{"compound": "monoclinic Lu2O3", "system": "no spin", "method": "r2SCAN", "volume [Å³/atom]": 13, "experiment": "Lu2O3 (I213): volume 13.94 Å³/atom (diffraction)"}
{"compound": "Ag2VO9S2", "space_group": "Cc, No. 9", "method": "r²SCAN+U+rVV10", "bulk modulus [GPa]": 48}
{"compound": "TaAl2KO6", "space_group": "C2/m, No. 12", "system": "no spin", "method": "r2SCAN", "formation energy [eV/atom]": -3.1}
{"compound": "FeMnAs2", "space_group": "Pmc21, No. 26", "method": "r2SCAN", "theoretical band gap [eV]": 0.0}